* KLaHf2O6 [No. 38]: PBEsol volume per atom 14 Å³/atom
* CaLa2HfZn4 [No. 166]: MACE-MPA-0 (machine-learned potential) volume per atom 24 Å³/atom
* rock-salt sodium bromide [No. 225]: PBE+D3(BJ) volume per atom 26 Å³/atom; vs observed: volume 26.65 Å³/atom (305 K, diffraction)
* Sb2STe2 [No. 160]: r2SCAN+rVV10 volume per atom 30 Å³/atom
* ordered Sn0.5Si0.5O2 [No. 7]: PET-OMAD-S (machine-learned potential) volume per atom 17 Å³/atom
* FeCoB [Ima2], -0.75% biaxial strain in the (001) plane: PBEsol volume per atom 8 Å³/atom
* Sm2Fe12P7 [No. 174]: PBE volume per atom 12 Å³/atom
* ordered Ti0.5Hf0.5C [No. 186]: PET-OMat-S (machine-learned potential) volume per atom 14 Å³/atom
* tetragonal LaOCl [P4/nmm], +3% biaxial strain in the (001) plane: PBEsol volume per atom 19 Å³/atom; vs observed: unstrained LaOCl (P4/nmm): volume 19.46 Å³/atom (diffraction)
* rock-salt terbium monoarsenide, -0.5% strain applied along the [110] axis: r²SCAN (remark: doubtful: the cell isn't fully relaxed) volume per atom 25 Å³/atom; vs observed: unstrained TbAs (Fm-3m): volume 24.69 Å³/atom (diffraction)
* Zr5CuPb3 [No. 193], biaxially strained by -1% in the (0001) plane: PBE volume per atom 22 Å³/atom
* FePt4Ni3 [No. 99]: PBE volume per atom 14 Å³/atom
* Mg5HgS3Te3 [P3m1]: PBEsol volume per atom 28 Å³/atom
* TmLa2Mn9Ga6 [No. 191]: PBE volume per atom 17 Å³/atom
* KO3Br [No. 160]: MACE-MPA-0 (machine-learned potential) volume per atom 19 Å³/atom; vs observed: volume 16.95 Å³/atom (diffraction)
* ordered Hf0.5Zr0.5O2 [No. 4]: PBEsol volume per atom 11 Å³/atom